Cs2InCrBr6 in Fm-3m, neutral bromine vacancy defect, 30-atom cell | GGA-PBEsol (remark: not the ground state; doubtful) | calculated largest energy gap near the Fermi level 0.246 eV
K3V5O14 in P31m | DFT-LDA | calculated largest energy gap near the Fermi level 2.108 eV | calculated highest occupied to lowest unoccupied eigenvalue gap 2.108 eV
ordered In0.625Al0.375As in R3m, tin substitutional on aluminum (site 1 of 3), 1 in 9 | PBE0-1/3 | calculated largest energy gap near the Fermi level 0.663 eV | calculated highest occupied to lowest unoccupied eigenvalue gap 0.000 eV
Ga4AsSb3 in I-42m, Se substituting for As, 1 in 4 | HSE | calculated largest energy gap near the Fermi level 0.561 eV | calculated highest occupied to lowest unoccupied eigenvalue gap 0.000 eV [experiment: undoped GaAs0.25Sb0.75 (alloy, F-43m): band gap = 0.68 eV (polycrystal, 300 K, optical)]
2H-CuAlO2 in P63/mmc, indium substitutional on aluminum, 1 in 18 | GGA-PBEsol | calculated largest energy gap near the Fermi level 1.850 eV | calculated highest occupied to lowest unoccupied eigenvalue gap 1.850 eV
Ag2ZnSiTe4 in I-4 | SCAN+rVV10 | calculated largest energy gap near the Fermi level 0.897 eV | calculated highest occupied to lowest unoccupied eigenvalue gap 0.897 eV
Sr2OTe in Cmcm, antimony substitutional on tellurium, 1 in 8 | TM | calculated largest energy gap near the Fermi level 0.793 eV | calculated highest occupied to lowest unoccupied eigenvalue gap 0.255 eV
BiSeBr, sheet | HSE | calculated largest energy gap near the Fermi level 2.208 eV | calculated highest occupied to lowest unoccupied eigenvalue gap 2.208 eV
CaO, scandium substitutional on calcium, 12.5% Sc | r2SCANh | calculated largest energy gap near the Fermi level 4.406 eV | calculated highest occupied to lowest unoccupied eigenvalue gap 0.000 eV [experiment: undoped CaO (Fm-3m): band gap = 6.9 eV (direct, optical)]
Ba5Nb4O15 in P-3m1, Sc substituting for Nb (3-fold site), 1 in 4 | N12-SX | calculated largest energy gap near the Fermi level 1.608 eV | calculated highest occupied to lowest unoccupied eigenvalue gap 0.952 eV | net spin magnetic moment per cell 2 μB | maximum atom-resolved spin moment 0.570 μB [experiment: undoped Ba5Nb4O15 (P-3m1): band gap = 3.78 eV (powder, diffuse reflectance)]
1T-PtS2, indium substitutional on platinum, 1 in 9 | TM | calculated largest energy gap near the Fermi level 0.634 eV | calculated highest occupied to lowest unoccupied eigenvalue gap 0.000 eV [experiment: undoped PtS2 (P-3m1): band gap = 0.95 eV (layer-type structure)]
AlAs, tin substitutional on aluminum, 1 in 16 | r²SCAN (remark: doubtful: the moment doesn't fit the electron count, so bands are partly filled on this k-mesh) | calculated largest energy gap near the Fermi level 1.569 eV | calculated highest occupied to lowest unoccupied eigenvalue gap 0.000 eV [experiment: undoped AlAs (F-43m): band gap = 2.16 eV]